Simulation summary

| formula | symmetry | case | theory | remark | result | observed |
|---|---|---|---|---|---|---|
| MnIr$_{2}$ | Cmmm | +1.2% strain applied along the [010] axis | PBEsol | - | minimum optical phonon frequency ω$_{min}$ at the Γ point (imaginary modes negative) 102.3 cm^-1 | - |
| YNiB2 | Amm2 | at 2 GPa | MACE-MPA-0 (machine-learned potential) | without LO-TO splitting | highest phonon wavenumber at q = 0 (without LO–TO splitting) 917 cm^-1 | - |
| BeZnTe$_{2}$ | P3m1 | - | PBEsol | without LO-TO splitting | highest phonon wavenumber at q = 0 (without LO–TO splitting) 463 cm^-1 | - |
| TaMo$_{2}$AlB$_{8}$ | P6/mmm | - | PET-OMAD-S (machine-learned potential) | - | bulk modulus B$_{0}$ 232 GPa | - |
| ScIn$_{2}$S$_{4}$ | Imma | - | PET-MAD-S 1.6 (machine-learned potential) | - | cell volume per atom 23.6 Å3/atom | - |
| InYAuAg | F-43m | - | PBEsol | - | bulk modulus B$_{0}$ 99 GPa | - |
| B1 zinc oxide | - | (110) biaxial strain, ε = -0.75% | PBEsol | - | cell volume per atom 9.6 Å3/atom | unstrained ZnO (P63mc): volume = 11.90 Å³/atom (293 K, diffraction) |
| HfZr$_{2}$PtS$_{8}$ | C2/m | - | PBEsol | - | density ρ 5.278 g cm⁻³; mean NN distance 2.468 Å; unit-cell edge length a 11.95 Å; unit-cell parameter b 7.277 Å; length of lattice vector c 7.009 Å; conventional unit cell angle β 123.0 deg | - |